Calculated properties

formula & symmetry & system & method & remark & result & expt. \\
\hline
CoNiAs2 & Pnnm & (010) surface, 12.5 Å film & DFT (r2SCAN) & - & density of states within about 0.2 eV of the Fermi level 0.573 states/eV per atom & - \\
VReSe4 & - & sheet & DFT-LDA & - & formation energy -0.51 eV/atom & - \\
Sc3AlN4 & C2/m & (010) surface, 6.2 Å film & HSEsol & - & computed smallest direct gap 2.301 eV & - \\
BiSbTe3 & - & Se substituting for Te (next to 2 Bi and 1 Sb) in a sheet, 1 in 12 & SCAN & - & computed widest gap near the Fermi level 0.848 eV; computed gap between filled and empty levels 0.848 eV & - \\
ordered PtGe0.5Si0.5 & - & (001) slab, slab thickness of about 7 Å, indexed in the ordered cell, Ge atoms nearest the surface replaced with Pb & AM05 & - & density of states within about 0.2 eV of the Fermi level 0.382 states/eV per atom & - \\
zinc blende aluminum phosphide & #216 & (110) facet, d_slab = 11.6 Å & DFT (PBE) & - & ionization energy 5.73 eV & - \\
CsCl-type NiBe & - & (110) facet, d_slab = 7.3 Å & DFT (PBEsol) & - & work function 5.19 eV & - \\
TlKCl2 & #164 & (10-10) facet, d_slab = 11.2 Å & PBE+D4 & - & electron affinity 2.36 eV & - \\
BaCa2NBi & P4/mmm & - & PBE+D4 & - & bulk modulus 47 GPa & - \\
GaTe (gallium telluride) & - & isolated sheet & DFT (r2SCAN) & - & ionization energy 5.49 eV & - \\
ordered SnS1.5Se0.5 & #44 & As on the S site (site 2 of 3), site fraction 1/12 & DFT (r2SCAN) & doubtful & net spin moment of the cell 0.332 μB; largest spin moment on one atom 0.091 μB & - \\
Sn (tin) & #206 & - & MACE-MPA-0 (machine-learned potential) & - & volume 32.7 Å³/atom & Sn (I41/amd): volume = 27.06 Å³/atom (298 K, diffraction) \\